Calculated properties

Task: estimate the r2SCAN+rVV10 result for W3TeO12 [P1].
Answer: formation energy from the elements -2.0 eV/atom

Task: estimate the DFT (r2SCAN) result for BaSi [Cmcm].
Answer: formation energy from the elements -0.5 eV/atom
In the lab, it shows a formation enthalpy of -0.519 eV per atom (give or take 0.03, by Knudsen effusion).

Q: What does DFT (r2SCAN) give for a dilute Be impurity in Mo3B2 [P4/mbm, tetragonal]?
A: The B-site substitutional solution enthalpy of Be is -0.73 eV, the enthalpy of solution of Be substituting for B at the solubility limit is 0.02 eV and the misfit volume of substitutional beryllium on the boron sublattice is 2.2 Å^3.

Q: What does hybrid DFT (HSE06) give for spinel Y2CdSe4?
A: The calculated minimum direct band gap is 1.49 eV, the calculated energy gap including spin-orbit interaction is 1.34 eV, the theoretical density is 4.98 g/cm3 and the formation energy with respect to competing phases is 5 meV per atom.

Task: estimate the hybrid DFT (HSE06) result for Mg15ZrSi16O48 [Cmm2, orthorhombic].
Answer: calculated bandgap energy 1.5 eV

Q: What does DFT (r2SCAN) give for the (11-21) surface of Rb2In4O7 [P-31m]?
A: The γ_surf is 0.9 J/m^2.

Q: What does G0W0 with spin-orbit coupling give for InGaS3 [Cmc21, orthorhombic]?
A: The calculated bandgap energy is 3.0 eV.
In the lab, InGaS3 (P61) shows a band gap of 2.73 eV (imaging spectroscopic ellipsometry).

Task: estimate the r2SCAN+rVV10 result for C11b WSi2(101).
Answer: work function φ 5.2 eV
Experiment gives WSi2 (I4/mmm) a work function of 4.62 eV.

Task: estimate the DFT (r2SCAN) result for Y3ZrO6 [R-3, rhombohedral].
Answer: modulus of rigidity 62 GPa and Young modulus 163 GPa

Task: estimate the DFT (r2SCAN) result for Th2C2Se [C2/c].
Answer: modulus of rigidity 55 GPa and Young modulus 140 GPa

Q: What does DFT (r2SCAN) give for Ti3WRh2 [P-3m1]?
A: The formation energy from the elements is -0.6 eV/atom.

Q: What does DFT (r2SCAN) give for Y8Sc23CrO48 [P2] (remark: the magnetic order is undecided)?
A: The max. atomic moment is 2.45 Bohr magnetons, the magnetisation μ_0M is 0.03 T and the energetic preference for ferromagnetism over the lowest-lying alternative ordering is 0.0 meV per magnetic atom.

Q: What does r2SCAN+rVV10 give for SrGeO3 [P21/c, monoclinic]?
A: The calculated bandgap energy is 4.0 eV.
When SrGeO3 (cubic perovskite, Pm-3m) is measured, the band gap is 2.7 eV.

Task: estimate the DFT (r2SCAN) result for Gd3BiO3 [C2/m, monoclinic].
Answer: elongation of the equilibrium morphology 1.02, degree of flatness of the equilibrium particle shape 1.147, fractional area of the dominant set of symmetry-equivalent faces on the Wulff polyhedron 42 %, area-averaged γ of the equilibrium crystal shape (ECS) 0.77 J/m^2, ΔE_f (5 nm particle) -2.836 eV/atom and degree of sphericity of the equilibrium crystal habit 0.90

Task: estimate the r2SCAN+rVV10 result for hatchite (TlAgPbAs2S5).
Answer: theoretical density 5.78 g/cm3, formation energy with respect to competing phases -9 meV per atom and cohesive energy E_c 3.36 eV/atom
Experiment gives TlAgPbAs2S5 (P-1) a density of 5.8 g/cm³ (hatchite, calculated from X-ray cell).

Q: What does the study of adsorption in HSE06+D4 (starting from r2SCAN+rVV10's structures) give for the (0001) surface of BiCuP2Se6 [R-3]?
A: The ΔE_ads of H (HSE06-D4) is 1.16 eV.

Q: What does DFT (r2SCAN) give for YHf2B6 [P6/mmm, hexagonal]?
A: The area-averaged γ of the equilibrium crystal shape (ECS) is 2.80 J/m^2, the degree of flatness of the equilibrium particle shape is 1.092, the elongation of the equilibrium morphology is 1, the degree of sphericity of the equilibrium crystal habit is 0.95 and the ΔE_f (5 nm particle) is -0.704 eV/atom.

Task: estimate the r2SCAN+U result for VMo31O48 [R3, rhombohedral].
Answer: bulk modulus K 197 GPa

Task: estimate the DFT (r2SCAN) result for a dilute Nb impurity in HfTi2N4 [Cmcm, orthorhombic].
Answer: enthalpy of solution of Nb -3.55 eV, solution energy of Nb referenced to its chemical potential at saturation -0.66 eV and lattice volume change per dissolved niobium atom 2.7 Å^3

Q: What does DFT (r2SCAN) give for BiAuO2 [P63/mmc, hexagonal]?
A: The volume per atom is 18 Å^3/atom.

Q: What does r2SCAN+rVV10 give for Sc4SiTe3 [R-3m]?
A: The bulk modulus K is 70 GPa.

Task: estimate the r2SCAN+rVV10 result for PbUF6(210) [Fm-3m, cubic].
Answer: ionisation energy 5.0 eV

Task: estimate the DFT (r2SCAN) result for Ag2CdSiO4(100) [I-4, tetragonal] (remark: with the H2O split).
Answer: adsorption energy of H2O at a cation site -1.14 eV and ΔΔE_ads(H2O − NH3) at a metal/metalloid ion site -0.06 eV

Q: What does r2SCAN+U give for TiMo7(P2O7)8 [P-1, triclinic]?
A: The calculated minimum direct band gap is 1.50 eV.